Calculated properties

PBEsol run on CsTl2OCl [P4/mbm, no. 127] finished: V/N = 28.8 Å^3/atom
r2SCAN run on NiPtAuZn [P4/mmm, no. 123], FM ordering finished: V/N = 14.2 Å^3/atom
r²SCAN+SOC run on CaAl2Sb [P4/mmm, no. 123] finished: V/N = 22.5 Å^3/atom
SevenNet-l3i5 (machine-learned potential) run on KRuO3 [R-3] finished: V/N = 15.0 Å^3/atom
LDA run on 1T-TiS2 [P-3m1], -1% uniaxial strain along [0001] finished: V/N = 17.1 Å^3/atom; vs measured: unstrained TiS2 (P-3m1): volume 18.96 Å³/atom (diffraction)
EAM (force field) run on Co4Ni [Immm, no. 71], biaxially strained by +2% in the (100) plane finished: V/N = 11.9 Å^3/atom
PBEsol run on ordered Sr0.5Ca0.5Ti2O5 [P1, no. 1], biaxially strained by -2% in the (100) plane finished: V/N = 12.5 Å^3/atom
r²SCAN+SOC run on Mg4La2PtZn [Amm2, no. 38] finished: V/N = 24.0 Å^3/atom
PBEsol run on ordered GeTe0.5S1.5 [C2, no. 5], -1% [010] uniaxial strain finished: V/N = 26.1 Å^3/atom
r2SCAN run on AgCu4NiSn2 [Pm, no. 6] finished: V/N = 14.6 Å^3/atom
HSE06 run on PdNi2InSb [P3m1, no. 156] finished: V/N = 16.3 Å^3/atom
rVV10 run on CH7Ga3O [P-1, no. 2] finished: V/N = 14.5 Å^3/atom